Formula	Symmetry	System	Functional	Remark	Result	expt.
Sr3MoO6	R-3	interstitial Mg	the study of a defect (r²SCAN, against HSE06's band edges, with one trapped carrier's self-interaction removed)	-	defect's formation energy in mid-gap, under the growth that favours it -0.37 eV; interstitial's formation energy in mid-gap, from its element -3.41 eV	-
La2SbH3	P-3m1	-	HSEsol	-	calculated band gap 1.10 eV	-
Ho3Tl5	Cmcm, No. 63	(1 1 2) surface	r²SCAN	-	work function 3.88 eV	-
Er3CuAl3Si2	P-62m, No. 189	-	r²SCAN	4f moments left out	net magnetic moment 0.00 μB/atom	-
LiBiMgO4	Imma, No. 74	(1 1 0) surface	r²SCAN	-	surface energy 0.93 J/m2	-
rock-salt ThN	Fm-3m	-	r²SCAN	-	formation energy -1.73 eV/atom	formation enthalpy = -93.5 kcal/mol (single crystal, 298 K)
Mo2TeSe3	Cmce, No. 64	-	HSE	-	calculated least direct gap 1.55 eV; calculated band gap with spin-orbit coupling 1.33 eV	Mo2TeSe3 (alloy, P63/mmc): optical gap = 1.42 eV (1 layer, photoluminescence peak)
GdHI2	P63/mmc, No. 194	(0001) surface	r²SCAN+rVV10	-	surface energy 0.12 J/m2	-
ScRhTe	F-43m	-	r²SCAN	-	electronic permittivity by r2SCAN 15.08	-
TiNb5C5	C2/m	(010) surface	the study of adsorption in BEEF-vdW (on RPBE's structures)	-	spread of the adsorption energy of H over BEEF-vdW's ensemble 0.08 eV; spread of the adsorption energy of OH over BEEF-vdW's ensemble 0.34 eV; spread of the adsorption energy of H less that of OH over BEEF-vdW's ensemble 0.31 eV	-
MgZnS2	P-4m2	interstitial Li	the study of a defect (r²SCAN, against HSE06's band edges)	-	defect's formation energy in mid-gap, under the growth that favours it 0.06 eV; interstitial's formation energy in mid-gap, from its element -1.22 eV	-
calcium tantalum oxynitride	Pnma, No. 62	(1 0 0) surface	r²SCAN	-	surface energy 1.30 J/m2	-
orthorhombic lithium indium diselenide	-	-	DD-RSH-CAM	-	calculated band gap by DD-RSH-CAM 3.30 eV	band gap = 2.83 eV (300 K, UV-vis-NIR transmission)
W24Mo7Sb	Fm-3m, No. 225	-	r²SCAN	-	formation energy 0.06 eV/atom	-
U2Mo	Fmmm, No. 69	-	r²SCAN	-	net magnetic moment 0.00 μB/atom	-
K2TiO3	Cmcm	-	HSE	-	formation energy -2.50 eV/atom	formation enthalpy = -1610 kJ/mol
Ag2ZrTeO6	R-3	-	an optimally tuned hybrid with spin-orbit coupling	-	calculated band gap 5.07 eV	-
InGaAsP	R3m	-	r²SCAN+rVV10	-	bulk modulus 70 GPa	-
Ba2ZnAs2	Ibam, No. 72	-	r²SCAN+rVV10	-	density 5.39 g/cm³; energy above competing phases -57 meV/atom; cohesive energy 3.62 eV/atom	-
HfMoSi	Pnma	(210) surface	the study of adsorption in BEEF-vdW (on RPBE's structures)	-	spread of the adsorption energy of CO over BEEF-vdW's ensemble 0.14 eV	-
Ta5Ge3	I4/mcm	-	r²SCAN	-	adsorption energy of H by r2SCAN -1.08 eV; adsorption energy of H less that of N by r2SCAN 1.55 eV	-
Cs2MgTe2	Ibam, No. 72	-	DD-RSH-CAM with spin-orbit coupling	-	calculated band gap 4.00 eV	-
InTi4N3	P63/mmc, No. 194	neutral In vacancy defect, In-rich growth conditions	r²SCAN	-	formation energy 1.89 eV	-
TiSn9O20	C2/m, No. 12	-	r²SCAN	-	formation energy -2.00 eV/atom	-
Ti4AgC3	P63/mmc, No. 194	Au in dilute solid solution	r²SCAN	-	heat of solution of Au -0.93 eV; heat of solution of Au at saturation -0.04 eV; change of volume by one atom of Au -1.8 Å³	-
Ca6Ge2O	P21/c, No. 14	interstitial Ni	the study of a defect (r²SCAN, against HSE06's band edges)	-	defect's formation energy in mid-gap, under the growth that favours it 0.79 eV; interstitial's formation energy in mid-gap, from its element 0.54 eV	-
Cu8Si	Cmcm, No. 63	-	r²SCAN	-	volume 11.5 Å³/atom	-
HfZr2C2	C2/c, No. 15	-	r²SCAN	-	net magnetic moment 0.00 μB/atom	-
BaMgO2	P3121, No. 152	-	r²SCAN	-	formation energy -2.83 eV/atom	-
ScSbSe3	Pnma, No. 62	-	HSE	-	calculated least direct gap 1.72 eV	-
Hf3Ru3SnAs2	P-62m, No. 189	-	r²SCAN	-	formation energy -0.74 eV/atom	-
Zr3C2	R-3m, No. 166	-	r²SCAN	-	bulk modulus 144 GPa	-